DFT results

Compound  Symmetry  Functional  Remark  Result  experimental value
GeSiBr  P-3m1  HSE06 with spin-orbit coupling  -  minimum direct gap minus fundamental gap from HSE06 with spin-orbit coupling 0.00 eV; spin–orbit lowering of the HSE06 gap E_g 0.09 eV  -
Hg2SiF6  P212121  r2SCAN+rVV10  -  volume 14 Å^3/atom  -
BiWO3  Pm-3m  r2SCAN  the magnetic order is undecided  max. atomic moment 0.16 Bohr magnetons; magnetisation μ_0M 0.00 T; absolute spin polarisation at the Fermi level 0.0 %; E(lowest non-FM order) − E(FM) 0.0 meV per magnetic atom  -
ZnAu(CN)3  Ima2  r2SCAN  -  clamped-ion dielectric permittivity ε(∞) 2.37; lowest optical phonon frequency ω_opt(Γ) -9 cm⁻¹; highest Γ-point phonon frequency including LO–TO splitting 2291 cm⁻¹  -
Ru2AlGe  Fm-3m  r2SCAN  -  volume 13 Å^3/atom  -
Li4AgCl5  C2/m  r2SCAN+rVV10  -  effective hole mass m_h* along the direction of largest mass 12.15 m₀; separation ΔE between the top valence band and the next lower band at the hole band edge 0.29 eV; smallest splitting between the lowest and next conduction bands near the conduction band minimum 2.28 eV; smallest energy separation to the next band among states near the valence band maximum 0.07 eV; splitting between the spin-up and spin-down conduction band minima 0.00 eV; energy separation between the VBM and the opposite-spin valence band edge 0.00 eV  -
Ba2BiSbO6  R-3  HSE06  -  volume 16 Å^3/atom  volume = 15.66 Å³/atom (diffraction)
Lu2Ni2I  P63/mmc  r2SCAN+rVV10  -  mass density 9.10 g/cm3; energy relative to the most stable decomposition products 76 meV/atom; E_coh 4.76 eV/atom; total DOS at the Fermi energy 0.70 per eV per atom  -